Calculated properties

| Formula | Space group | System | Theory | Remark | Result | measured |
|---|---|---|---|---|---|---|
| NiFeMn | #156 | - | DFT-PBEsol | - | electronic DOS in a window of about ±0.4 eV centered on the Fermi energy 1.402 states/eV per atom; isotropic shear modulus μ (Hill approximation) 143.1 GPa; E_Hill 366.8 GPa; C11 525.1 GPa; C12 196.3 GPa; C13 130.0 GPa | NiFeMn (alloy, Fm-3m): shear modulus = 76.1 GPa (293 K) |
| GaAs | - | - | DFT (r2SCAN) | - | calculated band gap Eg 0.96 eV | band gap = 1.4 eV (zincblende) |
| ordered In0.5Ga0.5P | #156 | In-site Mg (Mg_In) (site 1 of 2), 1 in every 8 substituted | DFT-PBE | - | calculated widest DOS gap near the Fermi level EF 0.928 eV; calculated energy separation between the highest filled and lowest empty states 0.000 eV | undoped In0.5Ga0.5P (alloy, F-43m): band gap = 1.9 eV (295 K) |
| ordered InP0.5As0.5 | #25 | neutral P vacancy (V_P) (site 3 of 3), cell size N_atoms = 24 | DFT-PBE | doubtful | total spin moment per cell 0.406 Bohr magnetons; maximum local spin moment 0.040 Bohr magnetons | - |
| B6P4SbAs | #21 | - | DFT (LDA) | - | directionally averaged hole effective mass (harmonic mean) 0.274 mₑ | - |
| Cd2Hg3ZnTe6 | Cm | (010) surface, 13.5 Å film | WC | - | calculated direct gap Eg,dir 1.160 eV | - |
| Cd2As2O7 | - | (110) surface slab, around 11 angstroms thick, outermost oxygen swapped out for selenium | DFT (r2SCAN) | - | ionisation energy 6.66 eV | - |
| RbO3Br | R3m | (11-20) surface, 9.2 Å film | r²SCAN+D3(BJ)-ATM | - | ionisation energy 6.95 eV | - |
| ordered Hf0.5Ti0.5 | #12 | - | DFT-PBE | - | ΔHf 0.04 eV per atom | - |
| SiO2 | P1 | - | r²SCAN+D3(BJ)-ATM | - | volume per atom 16.9 Å³/atom | volume = 14.74 Å³/atom (diffraction) |
| zinc-blende CdSe | #216 | (110) facet, 8.6 Å thick layer | DFT-PBE | - | calculated direct gap Eg,dir 1.504 eV | bulk CdSe (zincblende, F-43m): band gap = 1.7 eV (300 K) |
| Ga2Ca | #194 | - | DFT-PBEsol | - | electronic DOS in a window of about ±0.2 eV centered on the Fermi energy 0.126 states/eV per atom | - |
| InAgAu | #216 | neutral Au-on-Ag antisite defect (Au_Ag), 24-site supercell, all Δμ = 0 relative to the elemental phases | DFT-PBEsol | - | defect formation energy -0.09 eV | - |
| SnGeSSe3 | #156 | - | hybrid DFT (HSE06) | - | calculated widest DOS gap near the Fermi level EF 0.771 eV; calculated energy separation between the highest filled and lowest empty states 0.771 eV | - |
| Sn2Pb3Se2Te3 | #44 | (010) facet, 12.5 Å thick layer | DFT (LDA) | - | E_vac − E_CBM 3.73 eV | - |
| diamond-cubic Ge | Fd-3m | (001) surface, 7.1 Å film, hydrogen-capped | r²SCAN+rVV10 | - | ionisation energy 5.11 eV | - |